Computed values

Compound  Symmetry  System  Theory  Remark  Highest optical phonon frequency at Γ [cm⁻¹]  expt.
CsCl-type cobalt monosilicide  -  -  DFT-LDA  without LO-TO splitting  283  CoSi (P213): highest zone-centre phonon 420 cm⁻¹ (single crystal, infrared reflectivity)
ordered ZnSe₀.₅Te₀.₅  P3m1  -  GAM  without LO-TO splitting  205  -
W2IrNiCu2Al2  P-4m2  -  GGA-PBEsol  without LO-TO splitting  334  -
A15 niobium-tin  -  -1% strain applied along the [111] axis  GGA-PBEsol  without LO-TO splitting  209  -
ordered MgS₀.₈Se₀.₂  I4/mmm  -  r²SCAN  without LO-TO splitting  360  -
La6N4TeS  C2/m  -  r²SCAN  without LO-TO splitting  368  -
NbZr₂C  Cmcm  +2% isotropic strain within the (010) plane  PET-OMat-S (machine-learned potential)  without LO-TO splitting  453  -
TiGeO4  I-4m2  -3.6% biaxial strain in the (110) plane  GGA-PBEsol  without LO-TO splitting  767  -